DFT results

1. PdCuAsS (space group P4/nmm): DFT-PBEsol volume 20 A^3/atom
2. VPtSSe₃ (space group Pm): rVV10 volume 21 A^3/atom
3. germanium(IV) selenide (space group I4/mcm): DFT-HSE06 volume 22 A^3/atom
4. Sn3C5 (space group P-43m): DFT-PBEsol volume 13 A^3/atom
5. lithium zinc orthophosphate (space group I4̄): DFT-r2SCAN volume 12 A^3/atom [measured: LiZnPO4 (Cc): volume 12.02 Å³/atom (diffraction)]
6. NbNiAl2 (space group Pmmn): N12 volume 15 A^3/atom
7. Cd4S2SeTe (space group R3m), +1.5% uniaxial strain along [1-100]: Stillinger-Weber (force field) volume 28 A^3/atom
8. PtNi₅ (space group P6̄m2), under biaxial strain of +1.5% in the (0001) plane: DFT-HSE06 (remark: doubtful) volume 13 A^3/atom
9. Cu₃Ni₄Ge₂ (space group P3̄m1): r2SCAN+rVV10 volume 11 A^3/atom
10. MnCo₂CuN (space group P4/mmm): DFT (LDA) (remark: doubtful) volume 10 A^3/atom
11. ordered In₀.₅Al₀.₅P (space group P4̄m2), pressurized to 2 GPa: DFT-HSE06 volume 22 A^3/atom
12. LiBGeO₄ (space group I4̄): optPBE-vdW volume 10 A^3/atom [measured: volume 9.99 Å³/atom (diffraction)]
13. TiRu₅ (space group Cmmm): DFT-HSE06 volume 14 A^3/atom
14. wurtzite beryllium telluride (space group P6₃mc), under biaxial strain of +1.2% in the (0001) plane: DFT-PBEsol volume 22 A^3/atom
15. Ti₂WNi (space group Fm3̄m): r2SCAN+rVV10 volume 14 A^3/atom
16. NiRhAl₂ (space group P3m1): rSCAN volume 14 A^3/atom